DFT results

compound & space group & system & functional & remark & result & observed \\
\hline
ordered Si0.5Sn0.5 & Cm & at 3 GPa & LDA & - & density of states within about 0.2 eV of the Fermi level 0.047 states/eV per atom & - \\
WSnO4 & Pnna & +1.5% biaxial strain in the (100) plane & HSE06 & - & lattice constant a 5.611 Å; lattice constant b 11.88 Å; lattice constant c 5.106 Å; density 7.155 g/cm³; mean distance to the nearest neighbour 1.886 Å; shortest distance from Sn to its first shell of neighbours 2.198 Å & WSnO4 (Pnna): a = 5.627, b = 11.649, c = 4.997 Å (diffraction, on the paper's own axes) \\
ScAgCs2Cl6 & Fm-3m & - & PBEsol & without LO-TO splitting & highest zone-center phonon 297 cm⁻¹ & - \\
Al3PtRhRu & Amm2 & - & PBEsol & - & volume 13.4 Å³ per atom & - \\
B5N4Sb & I-4 & - & PBEsol & - & transverse speed of sound in a polycrystal 6.511 km/s; elastic Debye temperature 1073 K & - \\
ZnAgPdBa & R3m & - & TPSS & - & formation energy -0.34 eV per atom & - \\
kesterite SnZnAg2Te4 & - & - & SOGGA & - & formation energy -0.13 eV per atom & - \\
Co5Mg & P-62m & - & PET-OMat-S (machine-learned potential) & - & shear modulus (Hill average) 45.08 GPa; Young's modulus (Hill average) 119.4 GPa; elastic constant C11 141.5 GPa; elastic constant C12 78.35 GPa; elastic constant C13 86.42 GPa; elastic constant C33 284.6 GPa & - \\
LaRuAsO & P4/nmm & - & r²SCAN+rVV10 & - & formation energy -2.11 eV per atom & - \\
SnCd4Te5 & Immm & - & HSE06 & - & volume 28.6 Å³ per atom & - \\
Cs2NaLiZn2Se4 & C222 & - & PET-OMat-S (machine-learned potential) & - & shear modulus (Hill average) 13.04 GPa; Young's modulus (Hill average) 32.45 GPa; Poisson's ratio (Hill average) 0.244; longitudinal speed of sound in a polycrystal 2.972 km/s; transverse speed of sound in a polycrystal 1.729 km/s; elastic Debye temperature 187.5 K & - \\
Zn3Au4Ti & P4/mmm & - & AM05 & - & volume 15.6 Å³ per atom & - \\